Compound & Space group & Method & Remark & Maximum zone-center phonon frequency (no LO-TO splitting) [cm⁻¹] & lab value \\
\hline
Mo3Te2O15 & Cc & r2SCAN meta-GGA & without LO-TO splitting & 1026 & - \\
B-V2O5 & C2/c & r2SCAN+rVV10 & without LO-TO splitting & 967 & V2O5 (layered V2O5 (PDF 41-1426), Pmmn): highest zone-centre phonon 996 cm⁻¹ (powder, operando Raman spectroscopy) \\
NaTaN2 & R-3m, no. 166 & r2SCAN meta-GGA & without LO-TO splitting & 679 & - \\
NaAu2P & I41/amd & r2SCAN+rVV10 & without LO-TO splitting & 383 & - \\
yttrium titanium tantalate & P21/c, no. 14 & r2SCAN meta-GGA & without LO-TO splitting & 864 & - \\
beta-bismuth oxide & - & r2SCAN+rVV10 & without LO-TO splitting & 638 & - \\
rhombohedral perovskite cesium germanium chloride & - & r2SCAN meta-GGA & without LO-TO splitting & 246 & highest zone-centre phonon 237 cm⁻¹ (powder, unpolarised Raman) \\
LuHfO3F & P21, no. 4 & r2SCAN meta-GGA & without LO-TO splitting & 712 & - \\
cesium peroxide & Immm, no. 71 & r2SCAN meta-GGA & without LO-TO splitting & 822 & highest zone-centre phonon 742 cm⁻¹ (by Raman scattering) \\
BaLa2BeO5 & I4/mcm, no. 140 & r2SCAN meta-GGA & without LO-TO splitting & 636 & - \\
wulfenite (lead molybdate) & - & r2SCAN meta-GGA & without LO-TO splitting & 884 & highest zone-centre phonon 876 cm⁻¹ (tetragonal wulfenite, powder, Raman spectroscopy) \\
BaNdO(BO3) & Pm, no. 6 & r2SCAN meta-GGA & without LO-TO splitting & 1365 & - \\